formula & symmetry & experimental value & functional & remark & result \\
\hline
HfZrN2 & P3m1, #156 & - & PET-OMAD-S (machine-learned potential) & - & shear modulus (Hill average) 148.6 GPa; Young's modulus (Hill average) 368.3 GPa; highest zone-centre vibration of the computed cell 635.0 cm⁻¹; energy relative to the P-6m2 order with 25% unlike pairs 0.042 meV/atom; Poisson's ratio (Hill average) 0.239; longitudinal speed of sound in a polycrystal 6.361 km/s \\
Ru3Co4Ni & Amm2 & - & SevenNet-l3i5 (machine-learned potential) & - & shear modulus (Hill average) 79.02 GPa; Young's modulus (Hill average) 212.1 GPa \\
Fe2Co3Ni3 & Fmmm & - & EAM (force field) & - & shear modulus (Hill average) 60.23 GPa; Young's modulus (Hill average) 160.6 GPa \\
α-Ti & P6_3/mmc, #194 & shear modulus 44 GPa (alpha, hcp, commercially pure), Young's modulus 116 GPa (hcp), C11 160 GPa (single crystal), C12 92 GPa (hcp, single crystal, 298 K), C13 69 GPa (hcp alpha, single crystal, ultrasonic), C33 181 GPa (α (hcp), single crystal, 298 K) & GFN1-xTB (tight binding) & - & shear modulus (Hill average) 55.89 GPa; Young's modulus (Hill average) 149.4 GPa; elastic constant C11 242.5 GPa; elastic constant C12 119.0 GPa; elastic constant C13 106.1 GPa; elastic constant C33 227.6 GPa \\
IrCo3Si4 & R3, #146 & - & GGA-PBE & - & shear modulus (Hill average) 96.62 GPa; Young's modulus (Hill average) 253.7 GPa; elastic constant C11 348.1 GPa; elastic constant C12 159.9 GPa; elastic constant C13 156.3 GPa; elastic constant C33 391.7 GPa \\
InBP2 & P3m1, #156 & - & MACE-MPA-0 (machine-learned potential) & - & shear modulus (Hill average) 23.44 GPa; Young's modulus (Hill average) 63.30 GPa; elastic constant C11 84.01 GPa; elastic constant C12 40.84 GPa; elastic constant C13 69.57 GPa; elastic constant C33 181.8 GPa \\
Al4PAs2Sb & Pmm2, #25 & - & PET-OMat-S (machine-learned potential) & - & shear modulus (Hill average) 37.96 GPa; Young's modulus (Hill average) 95.28 GPa; Poisson's ratio (Hill average) 0.255; Vickers hardness (empirical estimate) 5.732 GPa; longitudinal speed of sound in a polycrystal 5.739 km/s; transverse speed of sound in a polycrystal 3.291 km/s \\
W2CoCu & P4/mmm, #123 & - & PET-OMat-S (machine-learned potential) & - & shear modulus (Hill average) 80.54 GPa; Young's modulus (Hill average) 216.0 GPa; elastic constant C11 438.2 GPa; elastic constant C12 103.8 GPa; elastic constant C13 181.3 GPa; elastic constant C33 259.6 GPa \\
BeZn3S3Se & P3m1, #156 & - & PET-OMat-S (machine-learned potential) & - & shear modulus (Hill average) 35.03 GPa; Young's modulus (Hill average) 89.71 GPa; elastic constant C11 112.0 GPa; elastic constant C12 47.08 GPa; elastic constant C13 36.65 GPa; elastic constant C33 150.2 GPa \\
Sr2Cu5Cd5 & P-6m2 & - & SevenNet-l3i5 (machine-learned potential) & - & shear modulus (Hill average) 16.67 GPa; Young's modulus (Hill average) 45.36 GPa; elastic constant C11 67.35 GPa; elastic constant C12 37.71 GPa; elastic constant C13 48.74 GPa; elastic constant C33 97.28 GPa \\
Ge5C3 & P-43m, #215 & - & GFN1-xTB (tight binding) & - & shear modulus (Hill average) 67.57 GPa; Young's modulus (Hill average) 170.8 GPa; elastic constant C11 192.5 GPa; elastic constant C12 84.63 GPa; elastic constant C44 78.56 GPa; Poisson's ratio (Hill average) 0.264 \\
ZrVSi2 & Pmmm, #47 & - & PET-MAD-S 1.6 (machine-learned potential) & - & shear modulus (Hill average) 61.80 GPa; Young's modulus (Hill average) 159.9 GPa; Poisson's ratio (Hill average) 0.294; longitudinal speed of sound in a polycrystal 6.321 km/s; transverse speed of sound in a polycrystal 3.415 km/s; elastic Debye temperature 454.8 K \\
Co5Ag6Cu & P3m1, #156 & - & EAM (force field) & - & shear modulus (Hill average) 45.46 GPa; Young's modulus (Hill average) 122.9 GPa; elastic constant C11 205.8 GPa; elastic constant C12 118.6 GPa; elastic constant C13 93.61 GPa; elastic constant C33 220.9 GPa \\
Au & - & shear modulus 28.5 GPa (fcc), Young's modulus 79 GPa, C11 190 GPa, C12 163.8 GPa (single crystal), C44 42 GPa (cubic, single crystal, 296.5 K) & SevenNet-l3i5 (machine-learned potential) & - & shear modulus (Hill average) 9.85 GPa; Young's modulus (Hill average) 28.87 GPa; elastic constant C11 154.2 GPa; elastic constant C12 131.5 GPa; elastic constant C44 8.96 GPa \\
BP & P63/mmc & BP (F-43m): shear modulus 136 GPa, Young's modulus 324 GPa, Poisson's ratio 0.15 (polycrystal, derived from nanoindentation modulus and X-ray bulk modulus) & LDA & - & shear modulus (Hill average) 49.20 GPa; Young's modulus (Hill average) 121.4 GPa; energy relative to the P-6m2 structure -2.13 meV/atom; Poisson's ratio (Hill average) 0.234 \\
Mn2ZrTiO6 & R3, #146 & - & SevenNet-l3i5 (machine-learned potential) & - & shear modulus (Hill average) 49.64 GPa; Young's modulus (Hill average) 133.9 GPa; elastic constant C11 252.3 GPa; elastic constant C12 136.3 GPa; elastic constant C13 95.18 GPa; elastic constant C33 194.3 GPa \\
Ta4V3C7 & R-3m, #166 & - & PET-MAD-S 1.6 (machine-learned potential) & - & shear modulus (Hill average) 157.3 GPa; Young's modulus (Hill average) 387.7 GPa; elastic constant C11 446.7 GPa; elastic constant C12 123.6 GPa; elastic constant C13 164.6 GPa; elastic constant C33 372.7 GPa \\
Ga3PAsSb & P3m1, #156 & - & GGA-PBEsol & doubtful & shear modulus (Hill average) 36.75 GPa; Young's modulus (Hill average) 92.79 GPa; elastic constant C11 116.5 GPa; elastic constant C12 43.73 GPa; elastic constant C13 32.62 GPa; elastic constant C33 135.6 GPa \\
Bi5SbSe4Te5 & Cm, #8 & - & SevenNet-l3i5+D3(BJ) (machine-learned potential) & - & shear modulus (Hill average) 15.47 GPa; Young's modulus (Hill average) 40.33 GPa \\
Sb4Te2Se & R-3m, #166 & - & PET-MAD-S 1.6 (machine-learned potential) & doubtful: it relaxed to a cell whose proportions differ from the given one's by over 8% & shear modulus (Hill average) 14.01 GPa; Young's modulus (Hill average) 34.48 GPa; elastic constant C11 63.41 GPa; elastic constant C12 18.50 GPa; elastic constant C13 13.82 GPa; elastic constant C33 16.77 GPa \\
orthorhombic PtSi & Pnma, #62 & - & SevenNet-l3i5 (machine-learned potential) & - & shear modulus (Hill average) 31.09 GPa; Young's modulus (Hill average) 87.45 GPa \\
hexagonal-diamond Ge & - & Ge (Fd-3m): shear modulus 54.5 GPa (isotropic aggregate from single-crystal elastic constants); Ge (diamond, Fd-3m): Young's modulus 136 GPa (isotropic polycrystal average) & GFN1-xTB (tight binding) & - & shear modulus (Hill average) 31.51 GPa; Young's modulus (Hill average) 82.24 GPa; elastic constant C11 115.7 GPa; elastic constant C12 55.92 GPa; elastic constant C13 39.96 GPa; elastic constant C33 129.5 GPa \\
Cu2InGaO4 & P-3m1, #164 & - & PBEsol+U & - & shear modulus (Hill average) 34.76 GPa; Young's modulus (Hill average) 96.29 GPa; elastic constant C11 185.5 GPa; elastic constant C12 84.83 GPa; elastic constant C13 102.1 GPa \\
MnFe2Co2Ni7 & Amm2, #38 & - & MEAM (force field) & - & shear modulus (Hill average) 84.77 GPa; Young's modulus (Hill average) 221.4 GPa \\
hexagonal CdTe & - & CdTe (F-43m): shear modulus 14.2 GPa, Young's modulus 38.4 GPa & GGA-PBEsol & - & shear modulus (Hill average) 13.81 GPa; Young's modulus (Hill average) 37.32 GPa; elastic constant C11 61.11 GPa; elastic constant C12 35.06 GPa; elastic constant C13 28.35 GPa \\
ZrTiV2O8 & Cm, #8 & - & MACE-MPA-0 (machine-learned potential) & - & shear modulus (Hill average) 49.02 GPa; Young's modulus (Hill average) 131.6 GPa \\
ScGaN2 & P4/mmm, #123 & - & GGA-PBE & doubtful & shear modulus (Hill average) 129.6 GPa; Young's modulus (Hill average) 317.1 GPa; elastic constant C11 397.7 GPa; elastic constant C12 57.46 GPa; elastic constant C13 126.9 GPa; elastic constant C33 302.4 GPa \\
Ti8Si5Ge3 & P2/m, #10 & - & PET-MAD-S 1.6 (machine-learned potential) & - & shear modulus (Hill average) 35.71 GPa; Young's modulus (Hill average) 97.74 GPa \\
Sr2Ge2As3Cl3 & Cm, #8 & - & MACE-MPA-0 (machine-learned potential) & doubtful: it relaxed to a cell whose proportions differ from the given one's by over 8% & shear modulus (Hill average) 3.84 GPa; Young's modulus (Hill average) 10.71 GPa \\
CaZrAl8 & C2/m, #12 & - & PET-OMat-S (machine-learned potential) & - & shear modulus (Hill average) 31.09 GPa; Young's modulus (Hill average) 80.54 GPa; Poisson's ratio (Hill average) 0.295; longitudinal speed of sound in a polycrystal 5.981 km/s; transverse speed of sound in a polycrystal 3.225 km/s; elastic Debye temperature 399.7 K \\
ZnAg3 & Cmmm & - & PET-OMat-S (machine-learned potential) & - & shear modulus (Hill average) 22.46 GPa; Young's modulus (Hill average) 62.01 GPa; Poisson's ratio (Hill average) 0.380; longitudinal speed of sound in a polycrystal 3.512 km/s; transverse speed of sound in a polycrystal 1.543 km/s; elastic Debye temperature 201.3 K \\
LiNbO3-type LiTaO3 & - & shear modulus 92.02 GPa (trigonal, 298 K, Hill average of single-crystal elastic constants), Young's modulus 200 GPa (approximate value), C11 233 GPa (296 K, ultrasonic velocities), C12 47 GPa (single crystal, 298 K, constant field), C13 80 GPa (single crystal, 298 K, constant field), C33 276 GPa (298 K) & SevenNet-l3i5 (machine-learned potential) & - & shear modulus (Hill average) 71.49 GPa; Young's modulus (Hill average) 179.0 GPa; elastic constant C11 210.1 GPa; elastic constant C12 59.40 GPa; elastic constant C13 78.03 GPa; elastic constant C33 236.2 GPa \\